DFT results

According to DFT-LDA, AlCuGe [F-43m] has a heat of formation of 0.1 eV/atom.
At the PET-MAD-S 1.6 (machine-learned potential) level, BaCu2S3SeTi [P1] shows a heat of formation of -1.3 eV/atom.
According to GGA-PBEsol, CoIn [Pm-3m] (with the lattice vectors of RhIn) has a net magnetic moment μ of 0.3 Bohr magnetons per atom.
According to r2SCAN meta-GGA, ordered MgS0.6Se0.4 [Cm] (-2.4% isotropic strain within the (001) plane) has an E(ε) − E(0) of 6.139 meV/atom and a mean in-plane stress (negative in compression) of -1.723 GPa.
According to GGA-PBEsol, GeIr3Mn3Mo3Si2 [Imm2] has a net magnetic moment μ of 0.5 Bohr magnetons per atom.
According to HSE06 hybrid DFT, CGe4Si3 [P3m1] has a min. optical phonon freq. at Γ (imag. as negative) of 67.13 1/cm.
According to GGA-PBEsol, cubic GaN has an incompressibility of 188 GPa. In experiments on GaN (wurtzite, P63mc), the bulk modulus is 195 GPa.
According to GGA-PBEsol, Ti3Y [Cmcm] has an average volume per atom of 20 Å^3/atom.
According to DFT-LDA, BeCu2GeS4 [I-42m] has an elastic stiffness c13 of 81.23 GPa, an elastic stiffness c33 of 142.7 GPa, an elastic stiffness c44 of 60.25 GPa, a ν (Hill average) of 0.307, a polycrystalline P-wave velocity of 6.089 km/s and a polycrystalline shear wave velocity of 3.215 km/s.
According to GGA-PBEsol, Ga2Pt2SrY [P-3m1] has a min. optical phonon freq. at Γ (imag. as negative) of 68.83 1/cm.
At the GGA-PBEsol level, In4N2PSb [P3m1] (-3% isotropic strain within the (0001) plane) shows a mean in-plane stress (negative in compression) of -2.973 GPa.
According to PET-MAD-S 1.6 (machine-learned potential), I3KRb2 [P-3m1] (remark: without LO-TO splitting) has a highest optical phonon frequency at Γ of 118 1/cm.
At the GGA-PBEsol level, GaInSrZn2 [I4mm] shows a DOS near E_F (about ±0.2 eV) of 0.342 states/eV per atom, a shear modulus (VRH average) of 25.06 GPa, an aggregate Young's modulus Y (VRH) of 65.23 GPa, an elastic stiffness c11 of 104.3 GPa, an elastic stiffness c12 of 16.24 GPa and an elastic stiffness c13 of 40.94 GPa.
According to r2SCAN meta-GGA, Pt8Ta [I4/mmm] (-1.6% axial strain in the [100] direction) has a min. optical phonon freq. at Γ (imag. as negative) of 91.79 1/cm.
According to MACE-MPA-0+D3(BJ) (machine-learned potential), Au2Bi2CsRb3 [Pm] has a heat of formation of -0.4 eV/atom.
At the r²SCAN+rVV10 level, AlAsSSi [P3m1] (with the lattice vectors of AlPSiS) shows a theoretical band gap of 1.1 eV.
According to r2SCAN meta-GGA, Cs2F5MoO [I4mm] (-3.6% isotropic strain within the (001) plane) (remark: without LO-TO splitting) has a highest optical phonon frequency at Γ of 950 1/cm.
At the r2SCAN meta-GGA level, Cu3Au-type InNi3 (+1.2% axial strain in the [001] direction) shows a min. optical phonon freq. at Γ (imag. as negative) of 133.6 1/cm.
According to vdW-DF-C09, LaMgNi2 [R-3m] has an average volume per atom of 19 Å^3/atom.
At the GGA-PBEsol level, CsInTe2 [I-4m2] shows a min. optical phonon freq. at Γ (imag. as negative) of 47.07 1/cm.
At the GGA-PBEsol level, RhGe2 [Fm-3m] shows a theoretical band gap of 0.0 eV.
At the PET-MAD-S 1.6 (machine-learned potential) level, Ag2AsO8PSr2 [Amm2] (+1% axial strain in the [010] direction) shows an average volume per atom of 15 Å^3/atom.
At the AM05 level, AgAlS2 [P3m1] (+0.75% isotropic strain within the (11-20) plane) shows a theoretical band gap of 1.8 eV. Experimentally, unstrained AgAlS2 (I-42d) has a band gap of 3.13 eV (single crystal, room-temperature gap).
At the GGA-PBEsol level, O4VY [P4/nbm] shows a density of 4.910 g/cm³, a ⟨d_NN⟩ of 1.834 Å, a cell parameter a of 5.405 Å, a lattice parameter c of 4.719 Å and an Y-site bond length averaged over the 6 nearest neighbours of 2.351 Å. Experiment gives O4VY (I41/amd) a density of 4.22 g/cm³ (298 K).
At the r2SCAN meta-GGA level, Ba2SbZnN [P4/mmm] shows a heat of formation of -0.3 eV/atom.
At the EAM (force field) level, Cu2Ni [Cmcm] shows an average volume per atom of 12 Å^3/atom.
At the GGA-PBEsol level, Sr2CoZnO2Se2 [P3m1] (-0.5% uniaxial strain along [11-20]) (remark: not the ground state) shows an average volume per atom of 20 Å^3/atom.
According to GGA-PBEsol, Ba2O5Tl2 [Ima2] (+2.4% isotropic strain within the (001) plane) has an average volume per atom of 18 Å^3/atom. Experimentally, unstrained Ba2O5Tl2 (Pnma) has a volume of 18.17 Å³/atom (diffraction).
At the HSE06 hybrid DFT level, HfOPb2S3 [Immm] (remark: without LO-TO splitting) shows a highest optical phonon frequency at Γ of 487 1/cm.
At the HSE06 hybrid DFT level, GaNi2Y2 [Immm] shows a DOS near E_F (about ±0.2 eV) of 0.442 states/eV per atom.
At the r2SCAN meta-GGA level, SbSn7 [I-42m] shows a heat of formation of 0.1 eV/atom.
At the GGA-PBEsol level, NaRhS2 [P-3m1] (+1% axial strain in the [11-20] direction) shows a theoretical band gap of 0.8 eV.